crystal & space group & case & method & remark & result & observed \\
\hline
Rb2KFeF6 & Fm-3m & - & PBEsol & - & maximum local spin moment 4.149 Bohr magnetons & - \\
rock-salt cesium chloride & - & - & RPBE & - & volume 48.8 Å3/atom & volume 43.24 Å³/atom (diffraction) \\
ZrSn3S8 & No. 166 & (0001)-plane biaxial strain: -0.75% & r2SCAN & - & harmonic mean of the directional hole effective masses 0.877 m_0; strain-induced change in total energy 0.882 meV per atom; average in-plane stress (tensile positive) -0.795 GPa & - \\
Ru3Co3Ni & No. 160 & +3% [0001] uniaxial strain & PBEsol & - & volume 12.1 Å3/atom & - \\
Hf2TiO6 & No. 164 & with the lattice vectors of Hf2ZrO6 & PBEsol & - & mean nearest-neighbour distance 2.147 Å; average Ti-site bond length (8 nearest neighbors) 2.139 Å & - \\
Ag2O3 & Pn-3m & - & PBE & - & DOS near E_F (about ±0.2 eV) 0.752 states/eV per atom & - \\
GdAgSSe & I41md & - & PBEsol & - & magnetic moment 1.75 μB per atom & - \\
LiCuH2 & P63/mmc & - & PBE & - & energy relative to the P4/mmm phase 72.73 meV per atom & - \\
rutile zinc fluoride & - & strained +1.5% in shear between [001] and [100] & PET-MAD-S 1.6+D3(BJ) (machine-learned potential) & - & strain-induced change in total energy 0.300 meV per atom; σ_shear 0.555 GPa & - \\
alpha′-CoFe & - & - & EAM (force field) & without LO-TO splitting & highest-frequency Γ mode without LO–TO splitting 289 cm⁻¹ & - \\
SrCaZr2O6 & No. 121 & -1% [001] uniaxial strain & PBEsol & - & strain-induced change in total energy 1.513 meV per atom; σ (uniaxial, tension positive) -3.481 GPa & - \\
CuIn3 & No. 221 & - & optB88-vdW & - & DOS near E_F (about ±0.2 eV) 0.429 states/eV per atom; mean Fermi speed 13.16 10⁵ m/s & - \\
GaAlN2 & Cm & - & PBEsol & - & a-axis length 11.55 Å; unit cell dimension b 3.148 Å; c 5.444 Å; calculated density 4.745 g/cc; mean nearest-neighbour distance 1.905 Å; lattice parameter β (conventional cell) 118.1 deg & - \\
YScSi2O7 & No. 5 & (001)-plane biaxial strain: +1.2% & r²SCAN+D3(BJ)-ATM & - & calculated electronic band gap 5.20 eV & - \\
PbHgSe2 & No. 156 & - & r2SCAN & - & formation energy -0.32 eV atom⁻¹ & - \\
TaTiSiGe & No. 6 & - & SevenNet-0 (machine-learned potential) & - & bulk elastic modulus 146 GPa & - \\